DFT (r2SCAN) run on Cr2Co3Ni3S8 [F222, #22] (remark: doubtful) finished: total magnetic moment per atom = 0.43 Bohr magnetons per atom
DFT-PBEsol run on CrGa2Sb2 [Ibam, #72], (010) surface, 5.8 Å thick film finished: total magnetic moment per atom = 0.39 Bohr magnetons per atom
DFT-PBEsol run on MgTiCuIn, (110) film, about 11 Å thick, with Ga for the outermost In finished: total magnetic moment per atom = 0.15 Bohr magnetons per atom
BEEF-vdW run on MnPdNi3 [C2] finished: total magnetic moment per atom = 1.15 Bohr magnetons per atom
DFT-PBEsol run on Y2Ni7 [R-3m] finished: total magnetic moment per atom = 0.13 Bohr magnetons per atom; vs measured: net moment 0.0622 μB/atom
DFT-PBEsol run on TiCrN [P4/nmm], (100) surface, 4.4 Å film (remark: doubtful) finished: total magnetic moment per atom = 0.29 Bohr magnetons per atom
DFT-PBEsol run on UPO4Cl [Cmcm, #63], (001) surface, 3.5 Å thick film finished: total magnetic moment per atom = 0.29 Bohr magnetons per atom
DFT (LDA) run on MnNi2O4 [Fd-3m] (remark: doubtful) finished: total magnetic moment per atom = 0.05 Bohr magnetons per atom